formula	space group	theory	average volume per atom [Å^3/atom]	experimental value
RbSc(SeO3)2	P63mc	DFT-LDA	15.3	volume 16.57 Å³/atom (298 K, diffraction)
HgCdSBr	Cmmm	r2SCAN+D4	27.2	-